With PBE, we obtain for wurtzite BeO (P63mc) an atomic volume of 7.1 Å3/atom. Experimentally, it has a volume of 6.90 Å³/atom (diffraction).
With LDA, we obtain for MgMnSSe (Pmm2, no. 25) (remark: not the ground state) an atomic volume of 23.0 Å3/atom.
With PBE, we obtain for Ta₂Nb₃N₅ (R3̄m, no. 166) an atomic volume of 10.8 Å3/atom.
Calculations on BaCd₂Sb₂ (P3̄m1, no. 164) with PBE yield an atomic volume of 33.5 Å3/atom.
With PET-OMat-S (machine-learned potential), we obtain for Zn₅S₄Se (R3m, no. 160) an atomic volume of 20.9 Å3/atom.
With GFN1-xTB (tight binding), we obtain for rock-salt CuCl an atomic volume of 16.7 Å3/atom. In the lab, CuCl (P63mc) shows a volume of 21.25 Å³/atom (diffraction).
Calculations on Sn₂SeTe (R3̄m, no. 166) with SCAN yield an atomic volume of 29.4 Å3/atom.
Calculations on Si₅Ge₃Sn₂ (R3m, no. 160) (biaxial ε_∥ = -1.5%, (0001) plane) with GFN1-xTB (tight binding) yield an atomic volume of 24.1 Å3/atom.
Calculations on ZrTi3O8 (Cm) (+2.4% biaxial strain in the (100) plane) with r²SCAN+D3(BJ)-ATM yield an atomic volume of 12.9 Å3/atom.
With PET-OMat-S (machine-learned potential), we obtain for FeAs (F-43m) an atomic volume of 18.2 Å3/atom. When FeAs (Pnma) is measured, the volume is 13.81 Å³/atom (diffraction).
With LDA, we obtain for GaBAs₂ (P4̄m2, no. 115) an atomic volume of 17.5 Å3/atom.
Calculations on Ti₂W₃ (Fmmm, no. 69) (biaxial ε_∥ = -0.75%, (010) plane) with EAM (force field) yield an atomic volume of 16.4 Å3/atom.
Calculations on TiGeSiO₆ (P2, no. 3) (-2% axial strain in the [010] direction) with PBEsol yield an atomic volume of 16.7 Å3/atom.
Calculations on InAgO (P-42m) with PBEsol yield an atomic volume of 19.7 Å3/atom.
With PET-OMat-S (machine-learned potential), we obtain for TiMoN₂ (P6̄, no. 174) (biaxial ε_∥ = +1.6%, (0001) plane) an atomic volume of 10.9 Å3/atom.
With WC, we obtain for RbKCa2F6 (Fm-3m) (+1% uniaxial strain along [001]) an atomic volume of 17.2 Å3/atom.
With r2SCAN, we obtain for InAlO₃ (P6₃/mmc, no. 194) (biaxial ε_∥ = +2%, (0001) plane) an atomic volume of 11.1 Å3/atom.
Calculations on Ta₂Co (I4/mcm, no. 140) (biaxial ε_∥ = +1%, (001) plane) with EAM (force field) yield an atomic volume of 15.9 Å3/atom. In experiments on unstrained Ta2Co (I4/mcm), the volume is 15.49 Å³/atom (diffraction).
Calculations on RhCo₃ (Pmm2, no. 25) (+3% axial strain in the [001] direction) with MACE-MPA-0 (machine-learned potential) yield an atomic volume of 12.1 Å3/atom.
With PBEsol, we obtain for IrCuGe₂ (Pnnm, no. 58) an atomic volume of 15.6 Å3/atom.
Calculations on SbSe₂ (C2/c, no. 15) with PBEsol yield an atomic volume of 27.6 Å3/atom.
With PET-OMat-S (machine-learned potential), we obtain for AgInSe2 (P3m1) an atomic volume of 29.3 Å3/atom. In the lab, AgInSe2 (I-42d) shows a volume of 27.00 Å³/atom (diffraction).
Calculations on Ti₃Pb (P6₃/mmc, no. 194) (biaxial ε_∥ = +1.2%, (0001) plane) with SevenNet-0 (machine-learned potential) yield an atomic volume of 19.0 Å3/atom.
Calculations on LaFe₃Ni₂Ga (P6₃/mmc, no. 194) with PBE yield an atomic volume of 14.8 Å3/atom.
With PBEsol, we obtain for Ga (Cmce, no. 64) (-2.4% axial strain in the [010] direction) an atomic volume of 19.2 Å3/atom. Measurements on unstrained Ga (Cmce) find a volume of 19.47 Å³/atom (diffraction).
With PBEsol, we obtain for TlAlZr₂O₆ (Amm2, no. 38) an atomic volume of 17.8 Å3/atom.
Calculations on NbTaC₂ (P4/mmm, no. 123) with PBEsol yield an atomic volume of 11.0 Å3/atom.
With PET-OMAD-S (machine-learned potential), we obtain for GaSc₅N₆ (Amm2, no. 38) (biaxial ε_∥ = -1%, (001) plane) an atomic volume of 12.7 Å3/atom.
With PBE, we obtain for La₅YO₉ (R3, no. 146) (biaxial ε_∥ = +2.4%, (0001) plane) an atomic volume of 16.4 Å3/atom.
Calculations on Bi₂TaSbO₈ (Immm, no. 71) with MACE-MPA-0 (machine-learned potential) yield an atomic volume of 14.7 Å3/atom.
With PBEsol, we obtain for δ2-MoN (biaxial ε_∥ = +1%, (0001) plane) an atomic volume of 9.9 Å3/atom. As measured, unstrained MoN (P63mc) has a volume of 10.01 Å³/atom (diffraction).
Calculations on RbK₂VO₃ (P2₁3, no. 198) with PBE+U yield an atomic volume of 24.1 Å3/atom.